HSEsol predicts that N in Pa-3 has an energy at which optical absorption first reaches 10 per micrometre of 10.33 eV, a 589 nm reflectivity of 2.439 %, an index of refraction at 589 nm of 1.370, an Im(ñ) at 589 nm of 0.000, an index of refraction at 193 nm of 1.451 and an Im(ñ) at 193 nm of 0.000. When N2 (Pa-3) is measured, the refractive index is 1.22 (film, at 632.8 nm, 20 K). GGA-PBEsol gives FrNa2LiCu2P2 in C2/m (under an applied pressure of 4 GPa) an energy at which optical absorption first reaches 10 per micrometre of 1.234 eV, a 589 nm reflectivity of 35.38 %, an index of refraction at 589 nm of 3.492, an Im(ñ) at 589 nm of 1.199, an index of refraction at 193 nm of 1.256 and an Im(ñ) at 193 nm of 1.335. GGA-PBEsol predicts that CuNbO3 in P21/c (+0.8% biaxial strain in the (100) plane) has an energy at which optical absorption first reaches 10 per micrometre of 1.517 eV, a 589 nm reflectivity of 35.95 %, an index of refraction at 589 nm of 3.239, an Im(ñ) at 589 nm of 1.502, an index of refraction at 193 nm of 1.922 and an Im(ñ) at 193 nm of 1.481. mTASK predicts that CdZn7S7Se in P3m1 has an energy at which optical absorption first reaches 10 per micrometre of 4.611 eV, a 589 nm reflectivity of 14.27 %, an index of refraction at 589 nm of 2.214, an Im(ñ) at 589 nm of 0.000, an index of refraction at 193 nm of 2.797 and an Im(ñ) at 193 nm of 0.925. LDA gives HfPtS3Te in P3m1 (uniaxial [0001] strain of +4.5%) an energy at which optical absorption first reaches 10 per micrometre of 1.185 eV, a 589 nm reflectivity of 38.93 %, an index of refraction at 589 nm of 3.668, an Im(ñ) at 589 nm of 1.495, an index of refraction at 193 nm of 1.969 and an Im(ñ) at 193 nm of 2.022. SCAN+rVV10 predicts that PbBiSe2F in P4/nmm (fixed BaBiSe2F cell) has an energy at which optical absorption first reaches 10 per micrometre of 1.069 eV, a 589 nm reflectivity of 50.65 %, an index of refraction at 589 nm of 2.794, an Im(ñ) at 589 nm of 2.873, an index of refraction at 193 nm of 1.020 and an Im(ñ) at 193 nm of 1.708. SOGGA11 predicts that Ca5Bi2O2 in P4/mmm (+3.6% biaxial strain in (001), no Poisson relaxation) has an energy at which optical absorption first reaches 10 per micrometre of 1.792 eV, a 589 nm reflectivity of 32.55 %, an index of refraction at 589 nm of 3.374, an Im(ñ) at 589 nm of 0.936, an index of refraction at 193 nm of 0.942 and an Im(ñ) at 193 nm of 1.517. revTPSS predicts that Ba2MgSeO6 in Fm-3m has an energy at which optical absorption first reaches 10 per micrometre of 5.634 eV, a 589 nm reflectivity of 14.53 %, an index of refraction at 589 nm of 2.208, an Im(ñ) at 589 nm of 0.204, an index of refraction at 193 nm of 2.427 and an Im(ñ) at 193 nm of 0.451. GGA-PBEsol gives MgGa2GeO6 in R3 (fixed MgGa2SnO6 cell) an energy at which optical absorption first reaches 10 per micrometre of 3.687 eV, a 589 nm reflectivity of 14.11 %, an index of refraction at 589 nm of 2.204, an Im(ñ) at 589 nm of 0.000, an index of refraction at 193 nm of 2.240 and an Im(ñ) at 193 nm of 0.759. GGA-PBEsol gives ZnCdVN3 in Cm an energy at which optical absorption first reaches 10 per micrometre of 1.986 eV, a 589 nm reflectivity of 37.41 %, an index of refraction at 589 nm of 4.023, an Im(ñ) at 589 nm of 0.692, an index of refraction at 193 nm of 1.607 and an Im(ñ) at 193 nm of 1.806. evGW@r2SCAN predicts that CuHg2AlTe4 in Pmn21 (-2% uniaxial strain along [100]) has an energy at which optical absorption first reaches 10 per micrometre of 1.973 eV, a 589 nm reflectivity of 37.22 %, an index of refraction at 589 nm of 3.964, an Im(ñ) at 589 nm of 0.784, an index of refraction at 193 nm of 1.565 and an Im(ñ) at 193 nm of 2.093. GW (G0W0 from HSE06) gives SrCu2SiS4 in I-42m an energy at which optical absorption first reaches 10 per micrometre of 3.743 eV, a 589 nm reflectivity of 18.65 %, an index of refraction at 589 nm of 2.521, an Im(ñ) at 589 nm of 0.000, an index of refraction at 193 nm of 2.611 and an Im(ñ) at 193 nm of 0.981. TASK gives orthorhombic SiS2 ((010) plane strained biaxially by -4.5%) an energy at which optical absorption first reaches 10 per micrometre of 5.399 eV, a 589 nm reflectivity of 11.03 %, an index of refraction at 589 nm of 1.995, an Im(ñ) at 589 nm of 0.000, an index of refraction at 193 nm of 2.609 and an Im(ñ) at 193 nm of 0.232. HSE06 predicts that Cs2PdCdBr6 in I4/mmm has an energy at which optical absorption first reaches 10 per micrometre of 2.646 eV, an index of refraction at 589 nm of 2.150, an Im(ñ) at 589 nm of 0.000, an index of refraction at 193 nm of 2.006 and an Im(ñ) at 193 nm of 0.206. sX-LDA gives SrSiF6 in R-3 an energy at which optical absorption first reaches 10 per micrometre of 11.11 eV, a 589 nm reflectivity of 2.391 %, an index of refraction at 589 nm of 1.366, an Im(ñ) at 589 nm of 0.000, an index of refraction at 193 nm of 1.408 and an Im(ñ) at 193 nm of 0.000. r2SCAN+rVV10 predicts that alpha-Mg2C3 (under an applied pressure of 12 GPa) has an energy at which optical absorption first reaches 10 per micrometre of 3.370 eV, a 589 nm reflectivity of 20.87 %, an index of refraction at 589 nm of 2.682, an Im(ñ) at 589 nm of 0.000, an index of refraction at 193 nm of 1.041 and an Im(ñ) at 193 nm of 1.007. HSE06 predicts that CaSF6 in C2/m has an energy at which optical absorption first reaches 10 per micrometre of 5.464 eV, a 589 nm reflectivity of 5.778 %, an index of refraction at 589 nm of 1.633, an Im(ñ) at 589 nm of 0.000, an index of refraction at 193 nm of 0.115 and an Im(ñ) at 193 nm of 0.990. PBE0 predicts that SeO2 in Pmc21 has an energy at which optical absorption first reaches 10 per micrometre of 6.306 eV, a 589 nm reflectivity of 10.58 %, an index of refraction at 589 nm of 1.964, an Im(ñ) at 589 nm of 0.000, an index of refraction at 193 nm of 3.164 and an Im(ñ) at 193 nm of 0.355. Measurements on SeO2 (P42/mbc) find a refractive index of 1.76 (at 589 nm). GGA-PBEsol predicts that Ti3Pd3GeSi2 in Imm2 has an energy at which optical absorption first reaches 10 per micrometre of 1.533 eV, a 589 nm reflectivity of 63.97 %, an index of refraction at 589 nm of 4.762, an Im(ñ) at 589 nm of 4.434, an index of refraction at 193 nm of 1.141 and an Im(ñ) at 193 nm of 2.647. evGW0@r2SCAN predicts that In3Al3P2As4 in P3m1 has an energy at which optical absorption first reaches 10 per micrometre of 2.813 eV, a 589 nm reflectivity of 28.78 %, an index of refraction at 589 nm of 3.308, an Im(ñ) at 589 nm of 0.139, an index of refraction at 193 nm of 1.763 and an Im(ñ) at 193 nm of 2.889. HSE06 predicts that MgZnAl4O8 in Amm2 has an energy at which optical absorption first reaches 10 per micrometre of 7.423 eV, a 589 nm reflectivity of 7.222 %, an index of refraction at 589 nm of 1.735, an Im(ñ) at 589 nm of 0.000, an index of refraction at 193 nm of 1.958 and an Im(ñ) at 193 nm of 0.018. r2SCANh predicts that Hf2SnS4Se2 in P3m1 ((0001) plane strained biaxially by +0.75%) has an energy at which optical absorption first reaches 10 per micrometre of 2.662 eV, a 589 nm reflectivity of 26.79 %, an index of refraction at 589 nm of 3.146, an Im(ñ) at 589 nm of 0.003, an index of refraction at 193 nm of 2.491 and an Im(ñ) at 193 nm of 1.676. HSE06 gives Ca3Sn2GeF18 in R32 (fixed Sr3Sn2GeF18 cell) an energy at which optical absorption first reaches 10 per micrometre of 8.477 eV, a 589 nm reflectivity of 2.357 %, an index of refraction at 589 nm of 1.363, an Im(ñ) at 589 nm of 0.000, an index of refraction at 193 nm of 1.442 and an Im(ñ) at 193 nm of 0.000. r²SCAN predicts that BaCuCrF6 in C2 has an energy at which optical absorption first reaches 10 per micrometre of 6.584 eV, a 589 nm reflectivity of 4.721 %, an index of refraction at 589 nm of 1.554, an Im(ñ) at 589 nm of 0.033, an index of refraction at 193 nm of 1.880 and an Im(ñ) at 193 nm of 0.082.